DFT results

Pt (No. 166) / DFT (LDA) / N(E) within ~0.2 eV of EF: 1.815 states/eV per atom / Fermi velocity averaged over the Fermi surface: 3.503 10⁵ m/s
Cu, [001] axis strained uniaxially by +1% / DFT-PBEsol / N(E) within ~0.2 eV of EF: 0.299 states/eV per atom / Fermi velocity averaged over the Fermi surface: 10.86 10⁵ m/s / polarization-averaged intraband plasma energy: 9.078 eV / basal-plane Drude plasma energy ħω_p: 9.077 eV / intraband plasma frequency ωp (E ∥ c): 9.080 eV / ⟨ρλ⟩ (orientational average): 6.521 10⁻¹⁶ Ω m² [lab value: unstrained Cu (Fm-3m): plasma energy = 9.3 eV (bulk), plasma energy = 8.8 eV (Drude fit to optical data), plasma energy = 9.3 eV (bulk, Drude parameter)]
molybdenum tantalum aluminum carbide MoTaAlC (No. 186) / HISS+SOC / N(E) within ~0.2 eV of EF: 0.314 states/eV per atom
cubic ReO3 (Pm-3m), at 12 GPa / DFT-r2SCAN / N(E) within ~0.2 eV of EF: 0.197 states/eV per atom / Fermi velocity averaged over the Fermi surface: 9.497 10⁵ m/s / polarization-averaged intraband plasma energy: 6.094 eV / ⟨ρλ⟩ (orientational average): 12.56 10⁻¹⁶ Ω m² [lab value: ReO3 (Pm-3m): plasma energy = 5.5 eV (by Drude analysis of optical data, on a bulk sample)]